- alpha-germanium: DFT (LDA) Vickers hardness (empirical estimate) 7.224 GPa, longitudinal speed of sound in a polycrystal 5.005 km/s, transverse speed of sound in a polycrystal 3.012 km/s, elastic Debye temperature 349.4 K; vs experiment: Knoop hardness 800 kgf/mm² (diamond, 298 K), longitudinal speed of sound 5400 m/s, transverse speed of sound 3.26 km/s, Debye temperature 374 K (pure)
- AsI₃ (arsenic(III) iodide) (P3̄1m): rev-vdW-DF2 volume 38 Å³/atom; vs experiment: AsI3 (R-3): volume 40.19 Å³/atom (diffraction)
- HfZrO₄ (HZO) (Pmmn), +1.5% biaxial strain in the (001) plane: DFT-r2SCAN energy relative to the unstrained cell 8.782 meV/atom, mean in-plane stress, positive in tension 8.650 GPa
- Ge5Si9 (R3m), +0.75% uniaxial strain along [0001]: DFT-PBE mean transverse strain -0.112 %